formula; symmetry; method; remark; magnetic moment [Bohr magnetons per atom]; measured
Ac1 Br1 C1; C2/m, No. 12; r²SCAN+rVV10; -; 0.0; -
Al1 Se1; R3m, No. 160; r²SCAN+D4; -; 0.0; -
Al8 Cu4 Gd1; I4/mmm, No. 139; r²SCAN; -; 0.0; -
La1 N3 W1; R3c, No. 161; r²SCAN; -; 0.0; -
Hg1 Zr1; P4/mmm, No. 123; PBE; -; 0.0; -
orthorhombic W2C; -; r²SCAN; -; 0.0; -
Br6 Cd2 Hg1; R-3m, No. 166; r²SCAN+rVV10; -; 0.0; -
B2 O6 Pb1 Sn1; R-3, No. 148; r²SCAN+rVV10; -; 0.0; -
C15 HoAl2; -; r²SCAN; 4f moments left out; 0.0; saturation moment per atom = 2.973 μB (single crystal, 4 K, SQUID magnetometry)
Na1 Nb1 S1 Se1; P6_3mc, No. 186; r²SCAN+rVV10; -; 0.0; -
La1 Pt3 Zn2; P6/mmm, No. 191; r²SCAN; -; 0.0; -
Os1 Si1 Y1; P-62m, No. 189; r²SCAN; -; 0.0; -
O4 Sb2 Zn1; Pbcn, No. 60; r²SCAN+D4; -; 0.0; -
Cl1 Ge1 S3; R32, No. 155; r²SCAN+D4; -; 0.0; -
As1 Au1 Th1; Pnma, No. 62; r²SCAN+rVV10; -; 0.0; -
Ga2 S4 Zn1; P2_1/m, No. 11; r²SCAN+rVV10; -; 0.0; -
Na3CuF4; P-3m1; r²SCAN; -; 0.0; -
As1 La1 Pa3; I4/mmm, No. 139; r²SCAN; -; 0.0; -
B6 Ni12 Sr1; R-3m, No. 166; r²SCAN; -; 0.0; -
Ge4 O14 Pb3 Sn1 Zn1; C2, No. 5; r²SCAN; -; 0.0; -
Cl1 La2 Os2; P-6m2, No. 187; r²SCAN; -; 0.0; -
Mg1 Nb2 O6; P-31m, No. 162; r²SCAN; -; 0.0; -
Bi1 I1 Pt1; P-3m1, No. 164; r²SCAN+rVV10; -; 0.0; -
ZrSe2; Fd-3m; r²SCAN+rVV10; -; 0.0; -
Ta2In2C; R-3m; r²SCAN; -; 0.0; -
As1 P1 Se3; P2_1/c, No. 14; r²SCAN+rVV10; -; 0.0; -
Ga1 La1 O3; Imma, No. 74; r²SCAN; -; 0.0; -
1T-SiTe2; P-3m1; r²SCAN+D4; -; 0.0; -
CrB-type LaGa; Cmcm; r²SCAN; -; 0.0; -
Mn1 Na1 Ni2 O6; C2, No. 5; r²SCAN; -; 0.0; -
BaSrSb; I4/mmm; r²SCAN; -; 0.0; -
TiTeSe4; Cmc21; optB86b-vdW; -; 0.0; -